Simulation summary

Sc3BiN [Pm-3m], on the lattice of Sc3InN by PBEsol => Poisson's ratio (Hill average) 0.288, longitudinal speed of sound in a polycrystal 5.356 km/s, transverse speed of sound in a polycrystal 2.921 km/s, elastic Debye temperature 375.6 K
monoclinic Sr<sub>2</sub>SnBr<sub>8</sub> [C2/m, no. 12] by revTPSS => formation energy -1.53 eV per atom
tetragonal Lu<sub>2</sub>NBi [P4/nmm, no. 129], 8 GPa by r2SCAN => change in volume -7.948 %
monoclinic Ge<sub>3</sub>STe<sub>2</sub> [Cm, no. 8] by optB88-vdW => volume 27.3 Å³ per atom
orthorhombic ordered Sr<sub>2</sub>InZn<sub>3</sub>Sn<sub>1.5</sub>Ge<sub>2.5</sub> [Fmm2, no. 42], ε<sub>biax</sub> = -0.75% in the (001) plane by r2SCAN => energy relative to the unstrained cell 1.003 meV/atom, mean in-plane stress, positive in tension -0.948 GPa
tetragonal LiBa<sub>2</sub>RuO<sub>6</sub> [I4/mmm, no. 139], using the LiSr<sub>2</sub>RuO<sub>6</sub> cell parameters by PBEsol+DMFT => largest lasting moment of a d shell in the paramagnet 0.370 μB, largest instantaneous moment of a d shell 1.722 μB, mass enhancement of the quasiparticles 1.195
MgZnLa2In2 [C2/m] by r2SCAN+SOC => volume 27.6 Å³ per atom
trigonal ZrSn<sub>2</sub>PtS<sub>8</sub> [P3m1, no. 156], +3% strain applied along the [1-100] axis by DD-PBE0 => calculated smallest direct gap 1.731 eV
tetragonal RuFe<sub>2</sub>ZnC [P4/mmm, no. 123], 15 GPa by PBEsol => volume 10.6 Å³ per atom
KCu2PSe4 [I222] by SevenNet-l3i5 (machine-learned potential) => lowest optical phonon at the zone centre (negative if imaginary) -33.30 cm⁻¹
rhombohedral Ta<sub>2</sub>Nb<sub>2</sub>VC<sub>5</sub> [R3m, no. 160], ε<sub>biax</sub> = +1.5% in the (0001) plane by MACE-MPA-0 (machine-learned potential) => volume 11.1 Å³ per atom
delafossite LaCuO<sub>2</sub> [R-3m, no. 166], ε<sub>biax</sub> = -3% in the (11-20) plane by r2SCAN => calculated band gap 2.43 eV
sillenite-type Bi<sub>12</sub>TiO<sub>20</sub> by MACE-MPA-0 (machine-learned potential) => volume 16.8 Å³ per atom; vs experiment: volume = 16.09 Å³/atom (293 K, diffraction)
MnNi5Ga4 [P4/mmm], at 10 GPa by PBEsol => volume 11.3 Å³ per atom
orthorhombic K<sub>2</sub>SI<sub>3</sub>Br<sub>3</sub> [Fmm2, no. 42] by SCAN => formation energy -0.91 eV per atom
rhombohedral Pt<sub>3</sub>O<sub>8</sub> [R-3, no. 148] by TM => density of states within about 0.4 eV of the Fermi level 0.636 states/eV per atom
monoclinic Mn<sub>2</sub>Fe<sub>3</sub>Co<sub>2</sub>Pt [C2/m, no. 12], +2.4% strain applied along the [001] axis by PBEsol => density of states within about 0.2 eV of the Fermi level 0.649 states/eV per atom, spin polarisation near the Fermi level 23.90 %, largest spin moment on one atom 2.982 μB, energy relative to the unstrained cell 3.144 meV/atom, uniaxial stress, positive in tension 3.544 GPa
LiCoCl3 [Cmc21], spins alternating (001) planes by r2SCAN+D3(BJ) => largest spin moment on one atom 2.578 μB, energy relative to the ferromagnetic start 0.63 meV per Co atom
tetragonal ordered Sc<sub>2</sub>Si<sub>0.5</sub>Ge<sub>0.5</sub>O<sub>5</sub> [I-4m2, no. 119], [110]–[001] shear strain: +4.5% by HSE06 => mean distance to the nearest neighbour 1.837 Å, shortest distance from Si to its first shell of neighbours 1.639 Å, longest distance from Si to its first shell of neighbours 1.646 Å
anti-CdCl2-type Cs2O [R-3m], +3% biaxial strain in the (0001) plane, other dimensions held by PBE0@PBE => calculated band gap 2.78 eV; vs experiment: Cs2O (R-3m): band gap = 2.0 eV (n-type)
monoclinic Cs<sub>2</sub>InSb [P2<sub>1</sub>/m, no. 11], +0.5% strain applied along the [010] axis by HSE06 => calculated band gap 0.79 eV
triclinic C<sub>6</sub>H<sub>8</sub>N<sub>3</sub>S<sub>5</sub>Re [P-1, no. 2] by r2SCAN+D3(BJ) => density 2.443 g/cm³, mean distance to the nearest neighbour 1.342 Å, lattice constant a 6.765 Å, lattice constant b 9.815 Å, lattice constant c 10.77 Å, mean distance from the S site to its first shell of neighbours 2.186 Å
trigonal Al<sub>6</sub>Se<sub>5</sub>S [P3m1, no. 156] by rev-vdW-DF2 => electron effective mass 0.45 electron masses
Ta4Re [I4/m] by WC => density of states within about 0.2 eV of the Fermi level 0.801 states/eV per atom
trigonal PoBiBr [P3m1, no. 156], +3% strain applied along the [11-20] axis by PBE0 => calculated band gap 1.63 eV
rhombohedral Rb<sub>3</sub>TaSeTe<sub>3</sub> [R3m, no. 160] by PET-OMat-S (machine-learned potential) => shear modulus (Hill average) 4.52 GPa, Young's modulus (Hill average) 11.89 GPa, elastic constant C11 16.30 GPa, elastic constant C12 6.70 GPa, elastic constant C13 7.98 GPa, elastic constant C33 20.06 GPa
trigonal MoCl<sub>6</sub> [P-31m, no. 162], 0.5 GPa by r2SCAN+D3(BJ) => electron effective mass 0.96 electron masses
Ag2SnCl6 [R-3], -2% biaxial strain in the (0001) plane by r2SCAN+D3(BJ) => volume 23.3 Å³ per atom
anosovite-type tritantalum pentanitride, +3% strain applied along the [001] axis by HSE06 => calculated band gap 2.15 eV
MgHf2B6 [P6/mmm], on the lattice of MgNb2B6 by r2SCAN => mean distance to the nearest neighbour 1.997 Å, mean distance from the Hf site to its 12 nearest neighbours 2.444 Å
W3MoCu2Co10 [P4/mmm], at 5 GPa by PBEsol+DMFT => largest lasting moment of a d shell in the paramagnet 0.496 μB, largest instantaneous moment of a d shell 1.762 μB, mass enhancement of the quasiparticles 1.537
cubic ScPd<sub>2</sub>Cd [Fm-3m, no. 225] by r2SCAN => elastic constant C44 58.56 GPa, Poisson's ratio (Hill average) 0.411